* orthorhombic CoMn3MoN5 (#62): r²SCAN shear modulus 118 GPa, Young's modulus 302 GPa
* orthorhombic Pb2SbF7 (#42): r²SCAN shear modulus 21 GPa, Young's modulus 55 GPa
* monoclinic Ba4Zr4Al14Te (#10): r²SCAN shear modulus 28 GPa, Young's modulus 66 GPa
* Co3AlSi5 (C2/c): r²SCAN shear modulus 63 GPa, Young's modulus 169 GPa
* AcC9 (P-3m1): r²SCAN+D4 shear modulus 89 GPa, Young's modulus 223 GPa
* Ir6Pt2B8IBr2 (P-1): PBEsol shear modulus 24 GPa, Young's modulus 60 GPa
* Ge4Se3S (P-1): r²SCAN+rVV10 shear modulus 21 GPa, Young's modulus 51 GPa
* monoclinic YAlS3 (#15): r²SCAN+rVV10 shear modulus 29 GPa, Young's modulus 75 GPa
* orthorhombic Li2SrBr4 (#74): r²SCAN shear modulus 8 GPa, Young's modulus 22 GPa
* rhombohedral Al2C (#166): r²SCAN shear modulus 78 GPa, Young's modulus 195 GPa
* triclinic NaSi6N4 (#1): r²SCAN shear modulus 93 GPa, Young's modulus 230 GPa
* tetragonal Ti4Al2Bi (#139): r²SCAN shear modulus 40 GPa, Young's modulus 107 GPa
* scheelite-type SrMoO4 (I41/a): r²SCAN+U shear modulus 36 GPa, Young's modulus 92 GPa [experimental value: shear modulus = 33.4 GPa (Hill average from single-crystal elastic constants, ultrasonic pulse), Young's modulus = 87 GPa]
* Sn2Ta2O7 (Fd-3m): r²SCAN shear modulus 92 GPa, Young's modulus 234 GPa
* TlInF4 (P21/m): r²SCAN+rVV10 shear modulus 19 GPa, Young's modulus 50 GPa
* orthorhombic Rh5Al3 (#65): r²SCAN shear modulus 94 GPa, Young's modulus 247 GPa
* cubic Ba2BiZnO6 (#225): r²SCAN shear modulus 42 GPa, Young's modulus 112 GPa
* β-tungsten monoboride: PBEsol shear modulus 203 GPa, Young's modulus 514 GPa [experimental value: Young's modulus = 608 GPa (β, orthorhombic Bf CrB-type)]
* trigonal Mg7Nb18O36 (#164): r²SCAN shear modulus 74 GPa, Young's modulus 182 GPa
* hexagonal ReB2 (P63/mmc): r²SCAN shear modulus 292 GPa, Young's modulus 686 GPa [experimental value: shear modulus = 273 GPa (hexagonal ReB2 type, 295 K, resonant ultrasound spectroscopy), Young's modulus = 642 GPa (polycrystal, 300 K, resonant ultrasound spectroscopy)]
* monoclinic GdCuHg30Se8S24 (#8): r²SCAN+rVV10 shear modulus 12 GPa, Young's modulus 33 GPa
* Th2SnO5 (P-3m1): r²SCAN shear modulus 55 GPa, Young's modulus 133 GPa
* PbAl2O4 (Pna21): r²SCAN shear modulus 27 GPa, Young's modulus 67 GPa
* triclinic LiBTeO5 (#2): r²SCAN shear modulus 87 GPa, Young's modulus 217 GPa
* NaNi2SnTe2 (P63/mmc): r²SCAN shear modulus 26 GPa, Young's modulus 68 GPa
* rhombohedral FeCrO3 (#155): r²SCAN+U shear modulus 105 GPa, Young's modulus 272 GPa
* tetragonal K3Mn2Si2O8 (#81): r²SCAN+U shear modulus 23 GPa, Young's modulus 61 GPa
* triclinic Ba7BiCu4Ir4O24 (#1): r²SCAN+U shear modulus 52 GPa, Young's modulus 136 GPa
* monoclinic Ca6Dy4As6S3 (#12): r²SCAN shear modulus 37 GPa, Young's modulus 90 GPa
* orthorhombic Cs2P2S6 (#71): r²SCAN shear modulus 5 GPa, Young's modulus 13 GPa
* orthorhombic Zr5Pd6Sn9 (#52): r²SCAN shear modulus 52 GPa, Young's modulus 134 GPa
* GeSi7O16 (P3121): r²SCAN shear modulus 41 GPa, Young's modulus 92 GPa